Simulation summary

PBEsol predicts that GaAl3Sb3As (Pmm2, no. 25) (biaxially strained by +0.75% in the (100) plane) has a strain-induced change in total energy of 1.128 meV per atom and an average in-plane normal stress (+ tensile, − compressive) of 0.874 GPa.
r2SCAN+D3(BJ)+SOC predicts that CsKAgSb (P21/m, no. 11) (biaxially strained by -2.4% in the (001) plane) has a strain-induced change in total energy of 2.624 meV per atom and an average in-plane normal stress (+ tensile, − compressive) of -0.468 GPa.
r2SCAN+D3(BJ)+SOC gives Zr3Ru (Immm, no. 71) an average volume per atom of 19.7 Å³/atom.
OFR2 predicts that TaMo2 (P4/nmm, no. 129) (remark: doubtful: it includes the strain energy of another functional's geometry) has a heat of formation of -0.10 eV/atom.
PBEsol predicts that Al5Sn (Cmmm) has a room-temperature resistivity of 5.5 μΩ cm.
r2SCAN+D3(BJ) gives HgSbP (Cm) (+0.8% uniaxial strain along [010]) a near-Fermi-level density of states (DOS, window half-width ≈ 0.2 eV) of 0.094 states/eV per atom, a strain-induced change in total energy of 0.339 meV per atom and a tension-positive uniaxial stress of 0.415 GPa.
In the lab, SiO2 (P3221) shows a volume of 12.56 Å³/atom (diffraction). Tersoff (force field) gives beta-cristobalite SiO2 (I-42d, no. 122) an average volume per atom of 15.9 Å³/atom.
HSE06 predicts that Pb2ZrTiO6 (Cm, no. 8) (biaxially strained by -4.5% in the (010) plane) has an a of 5.704 Å, a lattice parameter b of 5.978 Å, a cell length c of 7.597 Å, a density of 8.326 g/cm3, a ⟨d_NN⟩ of 1.982 Å and a minimum first-shell distance around Ti of 1.822 Å.
MACE-MPA-0 (machine-learned potential) gives BaScZn2Ge2 (P-3m1, no. 164) a bulk modulus of 52 GPa.
PET-OMat-S (machine-learned potential) predicts that VTi2SiC4 (P3m1) (-1.5% uniaxial strain along [11-20], other dimensions held) (remark: without LO-TO splitting) has a highest phonon wavenumber at q = 0 (without LO–TO splitting) of 764 cm-1.
rev-vdW-DF2 gives BaPdCuGa (R3m, no. 160) (biaxially strained by -1.5% in the (0001) plane) (remark: doubtful) a strain-induced change in total energy of 4.833 meV per atom.
HSE03 predicts that Mg2SeTe (I-42d) has a calculated E_g (direct) of 3.023 eV.
LDA gives Mg2Sb2Se3SI2 (Cm, no. 8) a conduction-band effective mass of 0.28 mₑ.
BLYP gives Ca2Rh2Hg (Immm) a frequency of the lowest Γ-point optical mode (negative values denote imaginary frequencies) of 66.11 cm-1.
r2SCAN predicts that AgCuZn2 (Pmm2) has an electron-phonon coupling constant λ of 0.375 and a mean free path of electrons at 300 K of 15.45 nm.
LDA predicts that LaPtCu4 (P-6m2) (on the lattice of SrPtCu4) has a calculated VBM–CBM gap of 0.00 eV.
r2SCAN predicts that Pb3Sn2Se2Te3 (R3m, no. 160) has a conduction-band effective mass of 0.14 mₑ.
HSE06 gives NaInI4 (I-4, no. 82) a density of 3.360 g/cm3, a ⟨d_NN⟩ of 2.800 Å, an a of 7.414 Å, a cell length c of 11.61 Å and a mean Na-site bond distance (CN = 4) of 3.126 Å.
LDA predicts that ordered Hf0.75Ti0.25S2 (R-3m, no. 166) has a calculated VBM–CBM gap of 0.00 eV.
PET-OMat-S (machine-learned potential) predicts that Cd2Zn3S4Se (Imm2, no. 44) has a bulk modulus of 59 GPa.
optB88-vdW gives SrMgCu2 (R3m) a near-Fermi-level density of states (DOS, window half-width ≈ 0.2 eV) of 0.460 states/eV per atom and a mean Fermi velocity ⟨v_F⟩ of 6.292 10⁵ m/s.
r2SCAN gives ZrTiCo2Cu2In2 (P-4m2) (-1.6% biaxial strain in the (110) plane) (remark: without LO-TO splitting) a highest phonon wavenumber at q = 0 (without LO–TO splitting) of 248 cm-1.
When unstrained Ta2O5 (phase not stated) is measured, the electronic permittivity is 4.8 and the refractive index is 2.24 (single crystal, at 514.5 nm). PBEsol gives Ta2O5 (Pmmn, no. 59) (biaxially strained by +1.5% in the (001) plane) a mean clamped-ion dielectric constant of 5.428 and a directionally averaged long-wavelength refractive index of 2.330.
LDA (VWN) gives antiperovskite Er3InN a magnetic moment per atom of 1.57 μB per atom.
WC predicts that Ru4SnN2O (P-6m2, no. 187) (remark: doubtful: it includes the strain energy of another functional's geometry) has a heat of formation of 0.26 eV/atom.
Measurements on MgTe (F-43m) find a band gap of 3.6 eV. revPBE0 gives MgTe (F-43m, no. 216) a calculated VBM–CBM gap of 4.01 eV.
r2SCAN predicts that Y2NiAg (Amm2) has a heat of formation of -0.31 eV/atom.
HSE06 predicts that LiCd2AlSe4 (I-4) has a calculated VBM–CBM gap of 2.65 eV.
HSE06 predicts that ZnIn2 (I4/mcm, no. 140) (remark: without LO-TO splitting) has a highest phonon wavenumber at q = 0 (without LO–TO splitting) of 160 cm-1.
PBEsol gives RuNi2Ga3 (P4/mmm, no. 123) an elastic constant C33 of 302.3 GPa, an elastic constant C44 of 88.57 GPa, a Poisson's ratio from the Hill-averaged bulk and shear moduli of 0.321, a polycrystalline longitudinal sound velocity of 5.542 km/s, a polycrystalline transverse sound velocity of 2.844 km/s and a θ_D^el of 409.6 K.
r2SCAN predicts that Ta3W6NbNi2 (Immm, no. 71) (constrained to the Ta3W6NbMo2 lattice) has a ⟨d_NN⟩ of 2.730 Å and a mean Ni-site bond distance (CN = 8) of 2.760 Å.
HSE06+BSE gives ScNbO4 (P2/c, no. 13) (constrained to the AlNbO4 lattice) an exciton binding energy (lowest direct state) of 0.566 eV and a BSE refractive index at 589 nm of 2.322.